Calculations on Nb2Ta2Co6AgIr in R3m ((2+2) SL) with PBEsol yield a calculated energy band gap of 0.00 eV.
With PET-OMat-S (machine-learned potential), we obtain for NbIr3 in Pm-3m an atomic volume of 15.2 Å^3/atom. In the lab, it shows a volume of 14.72 Å³/atom (diffraction).